MACE-MPA-0 (machine-learned potential) run on Ga3In3PAs5 (space group R3, #146) finished: volume = 26.3 Å³ per atom
MS1 run on YLaRb2Te4 (space group P2/m, #10) finished: volume = 40.2 Å³ per atom
PET-MAD-S 1.6 (machine-learned potential) run on Pb4Zn2Se5Te (space group P3m1) finished: volume = 33.5 Å³ per atom
DFT-PBEsol run on AgNa2PS4 (space group I-4, #82) finished: volume = 21.7 Å³ per atom
DFT-PBEsol run on Pb8S5Se3 (space group Cm), Cm order with 42% unlike pairs finished: volume = 26.7 Å³ per atom
BEEF-vdW run on Ga2Ir4VMg (space group P4/mmm, #123) finished: volume = 14.4 Å³ per atom
DFT-HSE06 run on ordered Si0.5Ge0.5 (space group P-3m1, #164) finished: volume = 21.3 Å³ per atom
DFT-HSE06 run on AgSc3CdMg (space group I4/mmm, #139), +1% equibiaxial strain in (110) finished: volume = 21.9 Å³ per atom
WC run on AlAgS2 (space group P3m1, #156), ε_[11-20] = +1%, uniaxial finished: volume = 18.3 Å³ per atom [experiment: unstrained AlAgS2 (P3m1): volume = 18.14 Å³/atom (diffraction)]
BEEF-vdW run on GaIn3AsSb3 (space group R3m, #160) finished: volume = 33.9 Å³ per atom
DFT (LDA) run on 2H-NbS2, ε_[1-100] = -0.75%, uniaxial finished: volume = 17.5 Å³ per atom
DFT-PBEsol run on GaZnSbS (space group R3m, #160) finished: volume = 24.1 Å³ per atom
EAM (force field) run on Al3CuNi2 (space group P3m1, #156) (remark: doubtful: it relaxed to a cell whose proportions differ from the given one's by over 8%) finished: volume = 14.0 Å³ per atom
DFT-r2SCAN run on Bi4Sc2Ba3 (space group C2/m, #12), +0.75% equibiaxial strain in (100) finished: volume = 40.1 Å³ per atom
r2SCAN+rVV10 run on HfMoVTe6 (space group P3m1) finished: volume = 27.1 Å³ per atom
DFT-PBEsol run on Ni4Pt3Ge4 (space group P3m1, #156) finished: volume = 13.9 Å³ per atom
PET-OMat-S (machine-learned potential) run on Au5Sn (space group R32), -3% biaxial strain in the (0001) plane finished: volume = 18.6 Å³ per atom [experiment: unstrained Au5Sn (R32): volume = 17.88 Å³/atom (diffraction)]
PET-OMAD-S (machine-learned potential) run on ScInSe2 (space group R3m) finished: volume = 24.2 Å³ per atom
DFT-PBEsol run on PdAuSb2 (space group P-3m1), at 4 GPa finished: volume = 20.9 Å³ per atom
DFT-PBEsol run on Al2GaZnMg (space group I4mm, #107) finished: volume = 17.9 Å³ per atom
PET-OMat-S (machine-learned potential) run on Lu2PrMg5 (space group I4/mmm, #139) finished: volume = 26.1 Å³ per atom
DFT-PBEsol run on AlGaY2N4 (space group C2/m, #12), ε_[010] = +1%, uniaxial finished: volume = 11.6 Å³ per atom
BEEF-vdW run on Cu5Mo (space group Cmmm, #65) finished: volume = 13.0 Å³ per atom
DFT-r2SCAN run on RhCaO6Br (space group P312, #149) finished: volume = 12.4 Å³ per atom
HISS+SOC run on AlW2V3 (space group P4/mmm, #123) finished: volume = 14.2 Å³ per atom
DFT-r2SCAN run on ZnSnSb2 (space group I-42d), -2% biaxial strain in the (110) plane finished: volume = 30.7 Å³ per atom
PET-OMat-S (machine-learned potential) run on Ir2Ti4Si3Ge (space group Amm2, #38) finished: volume = 15.0 Å³ per atom
r2SCAN+rVV10 run on C5FeO5 (space group C2/c, #15), +2% equibiaxial strain in (001) finished: volume = 15.0 Å³ per atom [experiment: unstrained C5FeO5 (C2/c): volume = 16.01 Å³/atom (diffraction)]
MACE-MPA-0+D3(BJ) (machine-learned potential) run on S (space group R-3m, #166) finished: volume = 22.6 Å³ per atom [experiment: S (Fddd): volume = 25.76 Å³/atom (298 K, diffraction)]
DFT-r2SCAN run on VInO4 (space group I4_1/a, #88) finished: volume = 11.0 Å³ per atom [experiment: VInO4 (Cmcm): volume = 13.53 Å³/atom (diffraction)]
EAM (force field) run on Ni3Pt2Co3 (space group R3m, #160) finished: volume = 11.9 Å³ per atom
DFT (LDA) run on ScRbTe2 (space group R-3m, #166) finished: volume = 31.8 Å³ per atom